First-principles data

When AgGa<sub>3</sub> (Pmm2, orthorhombic) is calculated with r2SCAN+rVV10, the volume is 17.6 Å³ per atom.

When rhodium(III) phosphate (Imma, orthorhombic) is calculated with r2SCAN, the volume is 12.2 Å³ per atom.

When Zr<sub>4</sub>Ti<sub>5</sub>As<sub>2</sub> (Pbam, orthorhombic) is calculated with LDA, the volume is 17.6 Å³ per atom.

When NaCuO2 (C2/m) is calculated with r2SCAN+U, the volume is 11.3 Å³ per atom. Experiment gives it a volume of 11.44 Å³/atom (diffraction).